- brucite MgH2O2 (P-3m1, trigonal), two-dimensional crystal, 5-layer stack: PBE+D3(BJ) conduction band minimum below the vacuum level 1.04 eV
- NiAl (R-3m, rhombohedral): GGA-PBEsol average volume per atom 12.2 Å3/atom; vs expt.: NiAl (Pm-3m): volume 11.96 Å³/atom (diffraction)
- B2 ZrRu: WC density of electronic states g(E) within roughly 0.4 eV on either side of the Fermi level 0.371 states/eV per atom
- NiAl3 (Cmmm, orthorhombic), point defect V_{Al} (q = 0) (next to 8 Al and 4 Ni), 48-atom supercell: GGA-PBE density of electronic states g(E) within roughly 0.4 eV on either side of the Fermi level 0.404 states/eV per atom